Mg$_3$ZnO$_4$ [Pm-3m] / DD-RSH-CAM with spin-orbit coupling / calculated band gap 6.17 eV
Na$_2$HgSiS$_4$ [I-4] / HSE06 / calculated band gap 3.26 eV
SnNb$_2$Te$_4$ [P2$_1$/c] / HSE06 / calculated band gap 0.10 eV
MgSi$_5$C$_5$ [P3m1] / r²SCAN / calculated band gap 1.69 eV
Os$_2$Ir$_3$Ga$_2$Al$_7$ [P-4n2] / r²SCAN / calculated band gap 0.00 eV
MgZnO$_2$ [Pna2$_1$] / HSE06 / calculated band gap 3.89 eV; vs measured: MgZnO2 (alloy, P63mc): band gap = 4.5 eV (film)
ThIrSb [Pnma] / r²SCAN / calculated band gap 0.00 eV
Be$_5$Ge$_2$N$_6$ [P2$_1$2$_1$2] / HSE06 / calculated band gap 4.47 eV
TiNi8Ga3 [Pm] / r²SCAN / calculated band gap 0.00 eV
YAg3Se3 [R-3] / G0W0 with spin-orbit coupling / calculated band gap 1.56 eV
calcite-type AlBO$_3$ / HSE06 / calculated band gap 7.94 eV
Sc$_3$O$_4$F [Cmcm] / DD-r2SCANH / calculated band gap 7.72 eV
HfTaN [P3m1] / PBEsol / calculated band gap 0.00 eV
CaYHf$_2$N$_4$ [R-3m] / r²SCAN / calculated band gap 0.00 eV
L12 TiAl$_3$ [Pm-3m] / r²SCAN / calculated band gap 0.00 eV; vs measured: TiAl3 (phase not stated): band gap = 0 eV (metallic, no gap)
WSb2O6 [Pc] / HSE06 / calculated band gap 3.02 eV; vs measured: WSb2O6 (P-1): band gap = 2.42 eV (nanostructure, UV-vis absorption edge of a suspension)
wurtzite GaAs [P6$_3$mc] / HSE06 / calculated band gap 1.44 eV; vs measured: GaAs (F-43m): band gap = 1.5 eV (300 K)
SrSnF4 [P4/nmm] / HSE06 / calculated band gap 4.52 eV
Dy$_3$Au$_3$Sb$_4$ [I-43d] / HSE06 (remark: 4f levels left out) / calculated band gap 0.95 eV
SnSe [Ama2] / HSE06 / calculated band gap 0.77 eV; vs measured: SnSe (orthorhombic Pnma layered): band gap = 0.83 eV (295 K, near-infrared absorption spectroscopy)
KTaWSi$_4$N$_8$ [Pmm2] / HSE06 / calculated band gap 0.96 eV
AlSnF5 [P21] / TASK / calculated band gap 6.69 eV
Rb$_2$Sn$_2$O$_3$ [I2$_1$3] / evGW0 / calculated band gap 2.97 eV
Mn$_4$Al$_3$Si$_5$ [P2] / r²SCAN / calculated band gap 0.00 eV